DFT results

According to MACE-MPA-0 (machine-learned potential), BiCuSeO [P4/nmm] has a volume of 17.8 Å³/atom.

According to MS2, Ca6As3BrCl2 [P31m] has a volume of 30.8 Å³/atom.

According to PET-MAD-S 1.6 (machine-learned potential), intermetallic InPb [R-3m] has a volume of 28.8 Å³/atom.

According to SevenNet-0 (machine-learned potential), ordered Ge0.4Si0.6 [Cm] has a volume of 21.6 Å³/atom.

According to RPBE, ordered InSb0.5As0.5 [P-4m2] has a volume of 34.7 Å³/atom.

At the PBEsol level, AlScGaInO6 [Cm] shows a volume of 11.3 Å³/atom.

According to PBEsol, ordered PbS0.5Se0.5 [P4/nmm] has a volume of 27.1 Å³/atom.

According to SevenNet-l3i5 (machine-learned potential), ZnMg2Si2GeP6 [Cm] has a volume of 21.5 Å³/atom.

According to PBE+D3(BJ), CdMgSn2O6 [R3] has a volume of 12.5 Å³/atom.

According to PET-OMat-S (machine-learned potential), Sm2O2Te [I4/mmm] has a volume of 20.6 Å³/atom. Experiment gives it a volume of 20.23 Å³/atom (diffraction).

According to PBEsol, rock-salt TaC [Fm-3m] has a volume of 11.0 Å³/atom. When it is measured, the volume is 11.04 Å³/atom (diffraction).

According to PBE+D3(BJ), ordered Sn0.5Ge0.5Se2 [I-4] has a volume of 28.4 Å³/atom.

At the PET-OMAD-S+D3(BJ) (machine-learned potential) level, hafnium tin oxide (HfSnO4) [P21/m] shows a volume of 11.3 Å³/atom.

According to PBE, ordered Cs0.5Li1.5S [P-3m1] has a volume of 34.0 Å³/atom.

According to PBEsol, BaSrTiSnO6 [Pmmm] has a volume of 13.0 Å³/atom.

At the r2SCAN level, Sr5Ta2Nb2O15 [P-3m1] shows a volume of 13.3 Å³/atom.

At the PBEsol level, ordered Ba0.5Sr0.5Ti0.5Zr0.5O3 [Pmmm] shows a volume of 13.3 Å³/atom.

At the CHGNet 0.3.0 (machine-learned potential) level, AlInP2 [P-4m2] shows a volume of 23.0 Å³/atom.

At the LDA level, ordered Ge0.25Si0.75O2 [Immm] shows a volume of 8.1 Å³/atom.

According to PBE, titanium platinum silicide (TiPtSi2) [Pmn21] has a volume of 14.6 Å³/atom.

According to MACE-MPA-0+D3(BJ) (machine-learned potential), MgGeO3 (magnesium metagermanate) [C2/m] has a volume of 11.1 Å³/atom. In experiments on MgGeO3 (C2/c), the volume is 10.88 Å³/atom (293 K, diffraction).

According to non-SCC DFTB (tight binding), C3Si5 [R3m] (remark: doubtful: it relaxed to a cell whose proportions differ from the given one's by over 8%) has a volume of 14.9 Å³/atom.

At the PET-OMAD-S (machine-learned potential) level, ordered Si2.5Ge0.5C [P-42m] shows a volume of 14.8 Å³/atom.

At the PET-MAD-S 1.6 (machine-learned potential) level, ordered Cd0.6Hg0.2Mg0.1Zn0.1Te [Pm] shows a volume of 34.4 Å³/atom.